{"compound": "paraelectric SbSI", "measured": "volume 29.49 Å³/atom (diffraction)", "method": "rev-vdW-DF2", "volume [Å3/atom]": 29.7}
{"compound": "β-CuBr", "space_group": "P63mc", "method": "PET-MAD-S 1.6+D3(BJ) (machine-learned potential)", "total-energy difference E − E_P63/mmc [meV per atom]": -45.72}
{"compound": "TiVO4", "space_group": "P-421m", "system": "+1.5% uniaxial strain along [110]", "method": "DFT-PBEsol", "a-axis lattice constant [angstrom]": 4.591, "length of lattice vector c [angstrom]": 5.748, "crystallographic density D_x [g/cc]": 4.464, "mean distance to the closest neighbouring atom [angstrom]": 1.878, "distance from vanadium to the closest atom in its first coordination shell [angstrom]": 1.827, "longest V–neighbour distance in the first coordination sphere [angstrom]": 1.984}
{"compound": "InAlBi2", "space_group": "P-4m2", "system": "+0.8% biaxial strain in the (001) plane", "method": "revPBE", "calculated band gap [eV]": 0.00}
{"compound": "PbC3", "space_group": "P-4m2", "system": "on the lattice of SnC3", "method": "DFT-PBE", "stiffness matrix element C33 [GPa]": 462.8, "stiffness matrix element C44 [GPa]": 116.4, "isotropic Poisson ratio (VRH)": 0.305, "polycrystalline longitudinal elastic wave velocity v_l [km s⁻¹]": 6.202, "transverse wave speed c_T in a polycrystalline solid [km s⁻¹]": 3.283, "θ_D from elastic constants [K]": 500.4}
{"compound": "TaNb3P4", "space_group": "Cc", "system": "Cc order with 50% unlike pairs", "method": "DFT-PBE", "volume [Å3/atom]": 16.0}
{"compound": "Li2AgAl3O6", "space_group": "C2/m", "system": "-1.6% biaxial strain in the (001) plane", "method": "PBE+D3(BJ)", "calculated band gap [eV]": 2.33}
{"compound": "Co2Al5", "space_group": "P63/mmc", "system": "+2.4% biaxial strain in the (0001) plane", "method": "SCAN", "electronic density of states near the Fermi level (within about 0.4 eV) [states/eV per atom]": 0.278}
{"compound": "AuInO2", "space_group": "P63/mmc", "method": "DFT-PBEsol", "remark": "doubtful", "electronic density of states near the Fermi level (within about 0.2 eV) [states/eV per atom]": 0.065}
{"compound": "Zr3Si3N8", "space_group": "R3", "method": "DFT-PBE", "remark": "doubtful: it includes the strain energy of another functional's geometry", "heat of formation [eV/atom]": -1.25}
{"compound": "BiScAl2O6", "space_group": "I-42m", "system": "at 8 GPa", "method": "DFT-PBEsol", "conduction-band effective mass [m_e]": 0.30}
{"compound": "SnO2", "space_group": "P6222", "measured": "SnO2 (rutile, P42/mnm): highest zone-centre phonon 779.5 cm⁻¹ (powder, 80 K, Raman spectroscopy)", "method": "rigid-ion Morse (force field)", "remark": "without LO-TO splitting", "highest Γ-point phonon frequency [cm⁻¹]": 902}
{"compound": "B4N3P", "space_group": "Imm2", "method": "PBE+D3(BJ)", "remark": "doubtful", "hole eff. mass (directional harmonic avg.) [m_e]": 0.436}
{"compound": "ZnPb2O3", "system": "two-dimensional structure", "method": "hybrid DFT (HSE06)", "calculated minimum direct band gap [eV]": 3.268}
{"compound": "LaYAlGaO6", "space_group": "R3", "method": "SevenNet-0+D3(BJ) (machine-learned potential)", "bulk modulus [GPa]": 164}
{"compound": "delta′-NbN", "space_group": "P63/mmc", "method": "DFT-PBE", "(ρλ)_ab [10⁻¹⁶ Ω m²]": 25.57, "ρ_0λ along c [10⁻¹⁶ Ω m²]": 16.99}
{"compound": "Mg2ZnS3", "space_group": "P3m1", "method": "hybrid DFT (HSE06)", "calculated minimum direct band gap [eV]": 3.704}
{"compound": "NiCo2Ag", "space_group": "P4/mmm", "method": "LDA (VWN)", "calculated band gap [eV]": 0.00}
{"compound": "CdMgSn2O6", "space_group": "R3", "method": "r²SCAN+D3(BJ)", "hole eff. mass (directional harmonic avg.) [m_e]": 2.280}
{"compound": "FeZnAsCl", "space_group": "Cm", "system": "+2.4% biaxial strain in the (001) plane", "method": "LAK", "net magnetization [μB/atom]": 0.00}
{"compound": "4H-BaMnO3", "system": "+1.5% biaxial strain in the (11-20) plane", "measured": "BaMnO3 (P63cm): ordered moment 1.31 μB (for Mn, at 1.7 K, by neutron diffraction, on a powder)", "method": "DFT-PBEsol", "remark": "not the ground state", "hole eff. mass (directional harmonic avg.) [m_e]": 1.945, "maximum atom-resolved spin moment [μ_B]": 2.407, "strain energy [meV per atom]": 4.780, "mean biaxial stress (tension positive) [GPa]": 4.097}
{"compound": "Hf5Ge3", "space_group": "P63/mcm", "method": "DFT (r2SCAN)", "electronic density of states near the Fermi level (within about 0.4 eV) [states/eV per atom]": 0.451}
{"compound": "Y2Sc3N5", "space_group": "Immm", "method": "DFT (r2SCAN)", "remark": "without LO-TO splitting", "highest Γ-point phonon frequency [cm⁻¹]": 641}
{"compound": "K2CrO4", "space_group": "Cmcm", "method": "HSEsol", "calculated band gap [eV]": 4.54}